Calculated properties

Within r2SCAN+rVV10, Ag$_{2}$SnTeSe$_{2}$ in Cmc2$_{1}$ is found to have a pressure derivative of the band gap of 24.6 meV/GPa, a calculated dE_g/d ln V of -1.16 eV, a calculated derivative of the smallest direct gap with respect to ln V of -0.97 eV and a bulk modulus −V(∂P/∂V) of 47.2 GPa. Within r2SCAN+rVV10, Sb(TeO$_{3}$)Cl in Pnma is found to have a pressure derivative of the band gap of 20.1 meV/GPa, a calculated dE_g/d ln V of -0.69 eV, a calculated derivative of the smallest direct gap with respect to ln V of 0.54 eV and a bulk modulus −V(∂P/∂V) of 34.3 GPa. Within r2SCAN+rVV10, Tl2PbZrSe4 in C2/c is found to have a pressure derivative of the band gap of -62.7 meV/GPa, a calculated dE_g/d ln V of 2.73 eV, a calculated derivative of the smallest direct gap with respect to ln V of 2.83 eV and a bulk modulus −V(∂P/∂V) of 43.5 GPa. AuPSe in Pca2$_{1}$ was studied in r2SCAN+rVV10, where its pressure derivative of the band gap equals -165 meV/GPa, its calculated dE_g/d ln V equals 5.66 eV, its calculated derivative of the smallest direct gap with respect to ln V equals 3.27 eV and its bulk modulus −V(∂P/∂V) equals 34.3 GPa. erbium orthochromite (ErCrO$_{3}$) in Pnma was studied in r2SCAN+U (remark: 4f levels left out; 4f moments left out), where its pressure derivative of the band gap equals 3.1 meV/GPa, its calculated dE_g/d ln V equals -0.65 eV, its slope of ln(magnetic moment) vs. ln(volume) equals 0.25 and its bulk modulus −V(∂P/∂V) equals 213 GPa. Within r2SCAN meta-GGA, disodium ditungstate (Na$_{2}$W$_{2}$O$_{7}$) in Cmc2$_{1}$ is found to have a pressure derivative of the band gap of -9.3 meV/GPa, a calculated dE_g/d ln V of 0.69 eV, a calculated derivative of the smallest direct gap with respect to ln V of 0.05 eV and a bulk modulus −V(∂P/∂V) of 74.5 GPa. Na2MnGeO4 in Pc was studied in r2SCAN+U, where its pressure derivative of the band gap equals 5.5 meV/GPa, its calculated dE_g/d ln V equals -0.40 eV, its calculated derivative of the smallest direct gap with respect to ln V equals -0.40 eV, its slope of ln(magnetic moment) vs. ln(volume) equals 0.02 and its bulk modulus −V(∂P/∂V) equals 72.7 GPa. Within r2SCAN+rVV10, Ga$_{2}$Te$_{2}$Se in Imm2 is found to have a pressure derivative of the band gap of -86.7 meV/GPa, a calculated dE_g/d ln V of 2.58 eV and a bulk modulus −V(∂P/∂V) of 29.7 GPa. Measurements on Ga2Te2Se (defect zincblende, aperiodic 2D vacancy structures, F-43m) find a bulk modulus of 38 GPa (powder, 300 K, high-pressure X-ray diffraction in diamond anvil cell). Within r2SCAN meta-GGA, CuInZrSe$_{3}$ in Cmcm is found to have a pressure derivative of the band gap of -158 meV/GPa, a calculated dE_g/d ln V of 5.67 eV, a calculated derivative of the smallest direct gap with respect to ln V of 5.67 eV and a bulk modulus −V(∂P/∂V) of 35.9 GPa. Within r2SCAN meta-GGA, LiZnPO4 in R3 is found to have a pressure derivative of the band gap of 44.2 meV/GPa, a calculated dE_g/d ln V of -3.82 eV, a calculated derivative of the smallest direct gap with respect to ln V of -3.82 eV and a bulk modulus −V(∂P/∂V) of 86.5 GPa. Within r2SCAN meta-GGA, barium cuprate (BaCuO$_{2}$) in Cmcm is found to have a pressure derivative of the band gap of -19.4 meV/GPa, a calculated dE_g/d ln V of 1.54 eV, a calculated derivative of the smallest direct gap with respect to ln V of 1.76 eV, a slope of ln(magnetic moment) vs. ln(volume) of 0.06 and a bulk modulus −V(∂P/∂V) of 79.6 GPa. Measurements on BaCuO2 (Im-3m) find a bulk modulus of 114 GPa. Within r2SCAN meta-GGA, Al2MoO6 in P42/mnm is found to have a pressure derivative of the band gap of -0.8 meV/GPa, a calculated dE_g/d ln V of 0.19 eV, a calculated derivative of the smallest direct gap with respect to ln V of 0.19 eV and a bulk modulus −V(∂P/∂V) of 232 GPa. BiRhO$_{3}$ in R3c was studied in r2SCAN meta-GGA, where its pressure derivative of the band gap equals 10.1 meV/GPa, its calculated dE_g/d ln V equals -1.35 eV, its calculated derivative of the smallest direct gap with respect to ln V equals -1.98 eV and its bulk modulus −V(∂P/∂V) equals 133 GPa. Within r2SCAN+rVV10, Freon 13 (CClF$_{3}$) in Cmc2$_{1}$ is found to have a pressure derivative of the band gap of 5.6 meV/GPa, a calculated dE_g/d ln V of -0.05 eV, a calculated derivative of the smallest direct gap with respect to ln V of -0.04 eV and a bulk modulus −V(∂P/∂V) of 9.1 GPa. Within r2SCAN+rVV10, MnNb2S6 in C2/m is found to have a pressure derivative of the band gap of 3.2 meV/GPa, a calculated dE_g/d ln V of -0.10 eV, a calculated derivative of the smallest direct gap with respect to ln V of 1.18 eV, a slope of ln(magnetic moment) vs. ln(volume) of 0.19 and a bulk modulus −V(∂P/∂V) of 32.6 GPa. Within r2SCAN meta-GGA, Eu$_{2}$Si$_{5}$N$_{8}$ in Pmn2$_{1}$ is found to have a pressure derivative of the band gap of -18.3 meV/GPa, a calculated dE_g/d ln V of 3.08 eV, a calculated derivative of the smallest direct gap with respect to ln V of 3.02 eV, a slope of ln(magnetic moment) vs. ln(volume) of 0.02 and a bulk modulus −V(∂P/∂V) of 168 GPa.